First-principles data

1. TiNi5Cu2 [I4/mmm], +1.6% biaxial strain in the (001) plane: DFT-HSE06 volume 11 Å³/atom
2. FeC4O4 [No. 72], +2% uniaxial strain along [100]: rev-vdW-DF2 volume 14 Å³/atom
3. Mg3BN3 [No. 123], +1.5% uniaxial strain along [001]: PET-OMat-S (machine-learned potential) volume 11 Å³/atom [experimental value: unstrained Mg3BN3 (P63/mmc): volume 12.46 Å³/atom (diffraction)]
4. Ge3Si6C [No. 160], +2% biaxial strain in the (0001) plane: PET-OMAD-S (machine-learned potential) volume 19 Å³/atom
5. titanium tantalum carbide (Ti2TaC) [No. 194]: HSE03 volume 14 Å³/atom
6. manganese iron aluminum oxide (Mn6FeAlO2) [No. 225]: MS-B86bl volume 12 Å³/atom
7. rubidium potassium selenide (RbKSe5) [No. 8]: N12 volume 30 Å³/atom
8. Sc2PdCu [P4/mmm]: MS-PBEl volume 18 Å³/atom